hexagonal FeGe, uniaxial strain ε = -2.4% along [1-100]; r²SCAN; volume 15 Å³ per atom [lab value: unstrained FeGe (P213): volume 12.89 Å³/atom (diffraction)]
MgZn2O3 (space group I-4m2), at 6 GPa; AM05; volume 11 Å³ per atom